1. B3 BeSe: revPBE+D3 average volume per atom 16.3 A^3/atom
2. rhombohedral TiF₃: rVV10 average volume per atom 15.2 A^3/atom; vs observed: volume 14.53 Å³/atom (diffraction)
3. HfRh₃ intermetallic (Pm3̄m): r2SCAN+D3 average volume per atom 14.8 A^3/atom; vs observed: volume 14.96 Å³/atom (diffraction)
4. Li₂In₂GeSe₆ (Cc): vdW-DF3-opt2 average volume per atom 25.7 A^3/atom; vs observed: volume 25.68 Å³/atom (296 K, diffraction)
5. antifluorite Be₂C: optB86b-vdW average volume per atom 6.7 A^3/atom; vs observed: volume 6.77 Å³/atom (diffraction)
6. antimonselite (Sb₂Se₃): AM05 average volume per atom 27.7 A^3/atom; vs observed: volume 26.92 Å³/atom (diffraction)
7. hcp Dy: rVV10 average volume per atom 31.8 A^3/atom; vs observed: volume 31.53 Å³/atom (49 K, diffraction)
8. rock-salt BaSe (Fm3̄m): rVV10 average volume per atom 36.9 A^3/atom; vs observed: volume 35.94 Å³/atom (diffraction)
9. cristobalite-type BPO₄ (I4̄): rVV10 average volume per atom 10.6 A^3/atom; vs observed: volume 10.38 Å³/atom (diffraction)
10. chalcopyrite CdGeAs₂: SCAN average volume per atom 25.1 A^3/atom
11. chalcopyrite CdSnP2 (I-42d): PBE0 average volume per atom 25.4 A^3/atom
12. fergusonite LaNbO4 (C2/c): HSE06 average volume per atom 14.1 A^3/atom; vs observed: volume 13.85 Å³/atom (diffraction)
13. potassium oxide (K₂O₂) (Cmce): PET-MAD (a learned potential that was trained on r2SCAN), at its own relaxed structure and not DFT's average volume per atom 18.7 A^3/atom; vs observed: volume 19.10 Å³/atom (diffraction)
14. rhodium sulfide (Rh₂S₃) (Pbcn): LDA average volume per atom 15.0 A^3/atom; vs observed: volume 15.54 Å³/atom (diffraction)
15. Hg7InS6Cl5 (P-1): rVV10 average volume per atom 26.2 A^3/atom; vs observed: volume 25.02 Å³/atom (293 K, diffraction)
16. C15 TaV2 (Fd-3m): r²SCAN average volume per atom 14.9 A^3/atom; vs observed: volume 15.29 Å³/atom (diffraction)
17. lutetium cobalt boride (LuCo₃B₂) (P6/mmm): r2SCAN+D4 average volume per atom 10.3 A^3/atom; vs observed: volume 10.77 Å³/atom (diffraction)
18. anti-NiAs-type CrH: r2SCAN+rVV10 average volume per atom 7.7 A^3/atom
19. CrB-type NbB: RPBE average volume per atom 11.6 A^3/atom; vs observed: volume 11.39 Å³/atom (diffraction)
20. Sr₂ZnSn₂OS₆ (P4̄2₁m): vdW-DF-cx average volume per atom 24.4 A^3/atom
21. CsPbI2Br (Pnma): HSE06+D3 average volume per atom 43.2 A^3/atom; vs observed: CsPbI2Br (P21/m): volume 48.16 Å³/atom (295 K, diffraction)
22. In4(P2S6)3 (P21/c): LAK average volume per atom 23.7 A^3/atom; vs observed: volume 22.39 Å³/atom (diffraction)
23. A-type Pr₂O₃: r²SCAN average volume per atom 15.9 A^3/atom; vs observed: Pr2O3 (P321): volume 15.40 Å³/atom (diffraction)
24. AlB2-type HfB₂: PET-MAD (a learned potential that was trained on r2SCAN), at its own relaxed structure and not DFT's average volume per atom 9.8 A^3/atom; vs observed: volume 9.90 Å³/atom (diffraction)
25. barium zinc tungsten oxide (Ba₂ZnWO₆) (Fm3̄m): r²SCAN average volume per atom 13.4 A^3/atom; vs observed: volume 13.37 Å³/atom (diffraction)
26. delta-AuSn (P6₃/mmc): HSE06 average volume per atom 23.1 A^3/atom; vs observed: volume 22.35 Å³/atom (diffraction)
27. MnWO4 (P2/c): rev-vdW-DF2 average volume per atom 11.3 A^3/atom; vs observed: volume 11.50 Å³/atom (diffraction)
28. potassium niobium oxide (K₄Nb₆O₁₇) (Pna2₁): HSEsol average volume per atom 15.2 A^3/atom; vs observed: volume 15.55 Å³/atom (diffraction)
29. BiTeCl (P63mc): B3LYP average volume per atom 41.6 A^3/atom
30. antifluorite K2O (Fm-3m): r²SCAN average volume per atom 21.6 A^3/atom; vs observed: volume 22.22 Å³/atom (diffraction)
31. GdCd4O(BO3)3 (Cm): vdW-DF-cx average volume per atom 12.0 A^3/atom; vs observed: volume 12.04 Å³/atom (293 K, diffraction)
32. AgAsSe₂ (R3̄m): AM05 average volume per atom 20.6 A^3/atom; vs observed: volume 22.54 Å³/atom (diffraction)